DFT results

According to DFT (PBE), SiSn in R3m, No. 160 has a ΔE_f of 0.2 eV/atom.
At the r2SCAN meta-GGA level, YGaO₃ in P3m1, No. 156 (remark: doubtful: it includes the strain energy of another functional's geometry) shows a ΔE_f of -2.8 eV/atom.
At the PBE+D3(BJ) level, Bi₃SbS₆ in R3m, No. 160 shows a ΔE_f of -0.4 eV/atom.
According to DFT (PBEsol), Sr₃Ru₂SnO₉ in Cmmm, No. 65 (remark: doubtful: it includes the strain energy of another functional's geometry) has a ΔE_f of -2.1 eV/atom.
According to DFT-LDA, SrCdPF in P4/nmm has a ΔE_f of -1.9 eV/atom.
According to DFT (PBE), DyCoSi3 in Pm-3m has a ΔE_f of -0.4 eV/atom.
At the r2SCAN meta-GGA level, Mg₃Pb₅S₇Se in R3m, No. 160 shows a ΔE_f of -1.0 eV/atom.
According to PBE+U, CsRbFeO₂ in P2₁2₁2₁, No. 19 has a ΔE_f of -1.5 eV/atom.
According to LAK, HfSi₂N₄ in I4̄2d, No. 122 (remark: doubtful: it includes the strain energy of another functional's geometry) has a ΔE_f of -1.3 eV/atom.
At the MACE-MPA-0 (machine-learned potential) level, In₃Ge₂ in R3̄m, No. 166 (remark: doubtful: it includes the strain energy of another functional's geometry) shows a ΔE_f of 0.2 eV/atom.
According to DFT (PBE), Ga₂Al₄AsPSb₄ in P3m1, No. 156 has a ΔE_f of -0.2 eV/atom.
At the TPSS level, Al₃B₃N₄P₂ in P3m1, No. 156 (remark: doubtful: it includes the strain energy of another functional's geometry) shows a ΔE_f of -0.1 eV/atom.
According to DFT (PBE), ScFeGe in P6̄2m, No. 189 (remark: doubtful: it includes the strain energy of another functional's geometry) has a ΔE_f of -0.5 eV/atom.
According to PET-MAD-S 1.6 (machine-learned potential), Be₃InPBi₂ in P6̄m2, No. 187 has a ΔE_f of 0.2 eV/atom.
According to DFT (PBEsol), Au₂CuSn₃ in P6₃/mcm, No. 193 has a ΔE_f of -0.2 eV/atom.
According to DFT (PBE), CsCl-type rubidium bromide has a ΔE_f of -1.8 eV/atom. In the lab, RbBr (Fm-3m) shows a formation enthalpy of -389.2 kJ/mol, or -2.017 eV/atom (298 K, thermochemical table).
According to TPSS, HfMoN₂F₂ in P4̄m2, No. 115 has a ΔE_f of -1.5 eV/atom.
At the r2SCAN meta-GGA level, NiPdSi₂ in P2₁, No. 4 (remark: doubtful: it includes the strain energy of another functional's geometry) shows a ΔE_f of -0.3 eV/atom.
At the r2SCAN meta-GGA level, ZrTaGe₂ in P4/mmm, No. 123 shows a ΔE_f of -0.4 eV/atom.
At the SCAN level, ZrPtCo5Ge6 in Cmm2 (remark: doubtful: it includes the strain energy of another functional's geometry) shows a ΔE_f of -0.3 eV/atom.
According to BLYP, CrHI in P6₃/mmc, No. 194 (remark: doubtful: it includes the strain energy of another functional's geometry) has a ΔE_f of 0.0 eV/atom.
At the r2SCAN meta-GGA level, TiTa in R3̄m, No. 166 (remark: doubtful: it includes the strain energy of another functional's geometry) shows a ΔE_f of 0.1 eV/atom.
According to PBE+U, BaFe₂TiO₆ in R3̄c, No. 167 has a ΔE_f of -2.6 eV/atom.
At the LAK level, LiMnNbO₄ in P4₃22, No. 95 (remark: doubtful: it includes the strain energy of another functional's geometry) shows a ΔE_f of -2.6 eV/atom.
At the DFT-LDA level, GaAlPSb in Pmm2 shows a ΔE_f of -0.3 eV/atom.
According to DFT (PBEsol), TaNbP₂ in R3̄m, No. 166 has a ΔE_f of -0.6 eV/atom.
At the MACE-MPA-0 (machine-learned potential) level, Zn4SSeTe2 in P3m1 shows a ΔE_f of -0.6 eV/atom.
At the DFT (PBE) level, Cr₆AlSiC₄ in P6̄m2, No. 187 (remark: doubtful) shows a ΔE_f of -0.1 eV/atom.
According to r2SCAN+D3(BJ), Sb₄S₃Te₃ in C2/m, No. 12 has a ΔE_f of -0.2 eV/atom.
At the DFT (PBEsol) level, potassium trifluorostannate(II) (KSnF₃) in Pm3̄m, No. 221 shows a ΔE_f of -2.4 eV/atom.
At the DFT (PBE) level, CoPt₃Ni₄Si₈ in Pm, No. 6 shows a ΔE_f of -0.5 eV/atom.
At the DFT (PBE) level, MgAuP in Pnma shows a ΔE_f of -0.3 eV/atom.